{"formula": "TaCoNiCu", "sg": "Pmmm", "xc": "r²SCAN", "remark": "without LO-TO splitting", "highest optical phonon frequency at Γ [1/cm]": 247}
{"formula": "rock-salt indium arsenide", "sg": "Fm-3m", "case": "(001) in-plane biaxial strain of +2%", "xc": "r²SCAN", "remark": "without LO-TO splitting", "highest optical phonon frequency at Γ [1/cm]": 132, "measured": "unstrained InAs (zinc blende, F-43m): highest zone-centre phonon = 217.3 cm⁻¹ (300 K, Raman)"}
{"formula": "TiWPtAl3", "sg": "Amm2", "xc": "GGA-PBEsol", "remark": "without LO-TO splitting", "highest optical phonon frequency at Γ [1/cm]": 375}
{"formula": "TaV2SiC4", "sg": "P3m1", "case": "(10-10) in-plane biaxial strain of +2%", "xc": "r²SCAN", "remark": "without LO-TO splitting", "highest optical phonon frequency at Γ [1/cm]": 723}
{"formula": "ordered Al0.5Ga0.5N", "sg": "R3m", "xc": "GGA-PBEsol", "remark": "without LO-TO splitting", "highest optical phonon frequency at Γ [1/cm]": 777}
{"formula": "NaIrTe2", "sg": "P6_3/mmc", "case": "(0001) in-plane biaxial strain of -1.5%", "xc": "PET-OMat-S (machine-learned potential)", "remark": "without LO-TO splitting", "highest optical phonon frequency at Γ [1/cm]": 179}
{"formula": "YSc2InN", "sg": "P4/mmm", "xc": "DFT-LDA", "remark": "without LO-TO splitting", "highest optical phonon frequency at Γ [1/cm]": 500}
{"formula": "SrCuO6I", "sg": "P312", "case": "uniaxially strained by +1.5% along [1-100]", "xc": "HSE", "remark": "without LO-TO splitting", "highest optical phonon frequency at Γ [1/cm]": 732}
{"formula": "ordered GaP0.25As0.25Sb0.5", "sg": "Pmm2", "case": "uniaxially strained by +0.75% along [010]", "xc": "SevenNet-0+D3(BJ) (machine-learned potential)", "remark": "without LO-TO splitting", "highest optical phonon frequency at Γ [1/cm]": 312}
{"formula": "BaSrAu4", "sg": "Immm", "xc": "GGA-PBEsol", "remark": "without LO-TO splitting", "highest optical phonon frequency at Γ [1/cm]": 125}
{"formula": "KCdSbCl6", "sg": "P312", "case": "(0001) in-plane biaxial strain of -2%", "xc": "HSE", "remark": "without LO-TO splitting", "highest optical phonon frequency at Γ [1/cm]": 253}
{"formula": "lutetium hafnate (Lu2Hf2O7)", "sg": "C2/m", "xc": "r²SCAN+D3(BJ)-ATM", "remark": "without LO-TO splitting", "highest optical phonon frequency at Γ [1/cm]": 885}
{"formula": "Hg4Zn3Se2Te5", "sg": "R3m", "case": "(11-20) in-plane biaxial strain of +0.8%", "xc": "PET-OMAD-S (machine-learned potential)", "remark": "without LO-TO splitting", "highest optical phonon frequency at Γ [1/cm]": 209}
{"formula": "TaV2MoS6", "sg": "R3", "case": "at 5 GPa", "xc": "GGA-PBEsol", "remark": "without LO-TO splitting", "highest optical phonon frequency at Γ [1/cm]": 477}
{"formula": "Pd3O8", "sg": "R-3", "case": "cell parameters taken from Ni3O8", "xc": "SevenNet-l3i5 (machine-learned potential)", "remark": "without LO-TO splitting", "highest optical phonon frequency at Γ [1/cm]": 833}
{"formula": "CuZnGaSe3", "sg": "Cm", "xc": "GGA-PBEsol", "remark": "without LO-TO splitting", "highest optical phonon frequency at Γ [1/cm]": 259}